DFT results

Compound & Space group & System & experimental value & Theory & Result \\
\hline
Ba3InRu2O9 & P63/mmc & - & volume 14.11 Å³/atom (diffraction) & DFT (r2SCAN) & mean atomic volume 14.1 Å³ per atom \\
LaCsS$_{2}$ & P6$_{3}$/mmc, hexagonal & - & - & r2SCAN+rVV10 & calculated E$_{gap}$ 2.85 eV \\
La3Lu3MoSn2 & P-62m & (11-21) surface & - & DFT (r2SCAN) & γ$_{surf}$ 1.08 J m⁻² \\
FeNiSr$_{4}$Ge$_{2}$O$_{12}$ & P4/mmm, tetragonal & neutral oxygen monovacancy & - & DFT (r2SCAN) & net moment change per monovacancy (ΔM$_{vac}$) 1.51 Bohr magnetons \\
Bi$_{2}$Ca$_{4}$O & I$\bar{4}$2d, tetragonal & - & - & DFT (r2SCAN) & mean atomic volume 35.5 Å³ per atom \\
Bi12HfO20 & I23 & - & - & r2SCAN+rVV10 & K$_{0}$ 66 GPa \\
BeNiW (010) surface & Imma, orthorhombic & treated as non-magnetic & - & DFT (r2SCAN) & γ$_{surf}$ 3.23 J m⁻² \\
In$_{2}$Ti$_{3}$C$_{2}$ & P$\bar{3}$m1, trigonal & - & - & DFT (r2SCAN) & magnetic moment 0.00 μB/atom \\
BeAgNaSiS$_{4}$ & I$\bar{4}$, tetragonal & phosphorus atom occupying a sulfur lattice site & - & r2SCAN, against HSE06's band edges & acceptor level above the VBM 1.37 eV; ionization energy of the deepest defect level, measured from the nearer band edge 1.37 eV; acceptor-related emission peak energy 1.54 eV; defect capture barrier E$_{b}$ (classical) 0.98 eV \\
Cu$_{2}$Ni$_{3}$ (100) surface & C2/m, monoclinic & - & - & DFT (r2SCAN) & adsorption energy of the undissociated H$_{2}$O molecule with the r²SCAN meta-GGA -0.57 eV \\
Al$_{2}$Zn$_{2}$Au$_{5}$PdMg$_{2}$ (10$\bar{1}$0) surface & P$\bar{3}$m1, trigonal & - & - & DFT (r2SCAN) & electron work function 4.12 eV \\
ZnCdSeS & Pna2$_{1}$, orthorhombic & - & - & r2SCAN+rVV10 & shear modulus μ 22 GPa; Young's modulus of elasticity 60 GPa \\
V$_{9}$TiO$_{10}$ & C2/c, monoclinic & - & - & r2SCAN+U & enthalpy of formation -2.15 eV per atom \\
Sn$_{2}$Cu$_{2}$Co$_{3}$Hf$_{3}$Sc$_{2}$Sb$_{3}$ & Imm2, orthorhombic & - & - & r2SCANh & magnetic moment 0.00 μB/atom \\
Ca$_{2}$Li$_{3}$PN$_{4}$ & P$\bar{3}$m1, trigonal & - & - & DFT (r2SCAN) & mean atomic volume 10.9 Å³ per atom \\
CaSiF6 & P-1 & - & - & DFT (r2SCAN) & shear modulus μ 22 GPa; Young's modulus of elasticity 58 GPa \\